DFT results

ordered GeS₀.₂₅Se₀.₅Te₀.₂₅ [Pm] (-1% biaxial strain parallel to (001)) was studied in LDA, where its calculated bandgap energy equals 0.46 eV.

Cs2CdPbBr6 [Fm-3m] (+2% biaxial strain in the (001) plane) was studied in PBE+D3(BJ), where its calculated bandgap energy equals 1.67 eV.

HfPtS₂Se₂ [Pm] (uniaxially strained by -3% along [010]) was studied in GW (G0W0 from PBE), where its calculated bandgap energy equals 0.95 eV.

When MgZn2O3 (alloy, P63mc) is measured, the band gap is 3.99 eV (film, optical transmission). Within PBE0@PBE, MgZn₂O₃ (magnesium zinc oxide) [Cmc2₁] (Cmc21 site ordering, fraction of unlike pairs = 44%) is found to have a calculated bandgap energy of 3.91 eV.

zircon thorium germanate (uniaxially strained by -2% along [100]) was studied in LDA, where its calculated bandgap energy equals 3.85 eV.

Sr₃Ni₂O₅ (strontium nickel oxide) [Immm] (-1.2% biaxial strain parallel to (100)) was studied in PBE, where its calculated bandgap energy equals 0.00 eV.

Within PBE, RbN₂ (rubidium nitride) [I4/mmm] (using the CsN₂ cell parameters) is found to have a calculated bandgap energy of 0.00 eV.

Al₂NP [P3m1] was studied in HSE06, where its calculated bandgap energy equals 0.24 eV.

Experiment gives Ti0.5Zr0.5O2 (alloy, Pbcn) a band gap of 3.65 eV (diffuse reflectance at room temperature). Within HSE06, ordered Ti₀.₅Zr₀.₅O₂ [Cmmm] is found to have a calculated bandgap energy of 3.65 eV.

Within PBEsol, intermetallic TaWCo₃Cu [R3m] (+1% biaxial strain parallel to (0001)) is found to have a calculated bandgap energy of 0.00 eV.

Within HSE06@PBE, ordered Sr₀.₅Ca₀.₅CO₃ [Pmc2₁] is found to have a calculated bandgap energy of 6.88 eV.

Experimentally, HfO2 (phase not stated) has a band gap of 5.65 eV (300 K). Within PBEsol, HfO2 [Pnma] is found to have a calculated bandgap energy of 4.57 eV.